DFT results

Formula & Symmetry & Case & Method & E_form [eV per atom] & observed \\
\hline
LaGeBi & No. 63 & - & DFT (r2SCAN) & -0.82 & - \\
Er₃OS₂F₃ & No. 9 & - & DFT (r2SCAN) & -3.63 & - \\
LaSnTe & P4/nmm & - & DFT (r2SCAN) & -1.25 & - \\
MoNi₄ intermetallic & No. 87 & - & DFT (r2SCAN) & -0.04 & - \\
MgSb₄Te₇ & No. 164 & - & HSE06+D3 & -0.27 & - \\
spinel cadmium aluminum selenide & - & - & DFT (r2SCAN) & -0.92 & - \\
AcI3 & P63/mmc & - & r²SCAN+rVV10 & -1.67 & - \\
In₁₅SbTe₈Se₁₆ & No. 8 & - & HSEsol & -0.51 & - \\
SbTeI (antimony telluroiodide) & No. 156 & - & r²SCAN+D4 & -0.26 & SbTeI (C2/m): formation enthalpy -55.9 kJ/mol (at 298 K, by electromotive force measurements) \\
Ca₄Nb₄O₁₁N & No. 6 & ISPIN = 1 & DFT (r2SCAN) & -2.95 & - \\
SmBi & Fm-3m & - & r²SCAN+rVV10 & -1.19 & formation enthalpy -215.9 kJ/mol (powder, 300 K, direct isoperibolic reaction calorimetry) \\
In₁₈Mo₂O₃₀(SO₆) & No. 147 & - & hybrid DFT (HSE06) & -1.55 & - \\
TiCo4Al3 & I4/mmm & - & DFT (r2SCAN) & -0.56 & - \\
arsenolite (arsenic trioxide) & - & - & DFT (r2SCAN) & -1.26 & formation enthalpy -657.06 kJ/mol for As2O3 (arsenolite, 298 K, electrochemical potential and calorimetry) \\
cerium nickel carbide (CeNiC₂) & No. 38 & - & DFT (r2SCAN) & -0.34 & - \\
Li₂SiO₃ (lithium metasilicate) & No. 36 & - & hybrid DFT (HSE06) & -2.63 & formation enthalpy -1648.1 kJ/mol (298 K) \\
gadolinium scandium oxide (GdScO₂) & No. 166 & - & DFT (r2SCAN) & -3.10 & - \\
yttrium copper cobalt oxide (Y₇Cu₁₆CoO₃₂) & No. 1 & - & r²SCAN+U & -1.78 & - \\
Mg2HgCdSe4 & I-42m & - & r²SCAN+rVV10 & -0.96 & - \\
Ni2O(PO4) & Pnma & - & DFT (r2SCAN) & -1.70 & - \\
Cd2Zn2Te3Se & Cmm2 & - & DFT (r2SCAN) & -0.60 & - \\
CsTlO2 & P63/mmc & - & vdW-DF-cx & -1.06 & - \\
LiErW2O8 & P2/c & - & DFT (r2SCAN) & -2.77 & - \\
titanium tungsten carbide (Ti₅WC₆) & No. 12 & - & DFT (r2SCAN) & -0.87 & - \\
molybdenum nitride (Mo₄N₃) & No. 12 & - & DFT (r2SCAN) & -0.40 & - \\
Be₂GeSiN₄ & No. 7 & - & hybrid DFT (HSE06) & -1.00 & - \\
chromium tin carbide (Cr₄₇SnC₄₈) & No. 189 & - & DFT (r2SCAN) & 0.15 & - \\
gallium hafnium nitride (GaHf₃N₂) & No. 194 & - & DFT (r2SCAN) & -1.46 & - \\
calcium aluminum phosphide (CaAl₂P₂) & No. 194 & - & DFT (r2SCAN) & -0.89 & - \\
Ag₂SeO₄ (silver selenate) & No. 70 & - & HSEsol & -0.50 & formation enthalpy -420.5 kJ/mol, or -0.6226 eV/atom (compiled standard enthalpy of formation) \\
Al₂CS & No. 164 & - & r²SCAN+rVV10 & -0.73 & - \\
4H-tin disulfide & - & - & HSE06+D3 & -0.52 & SnS2 (P-3m1): formation enthalpy -153.6 kJ/mol (298 K) \\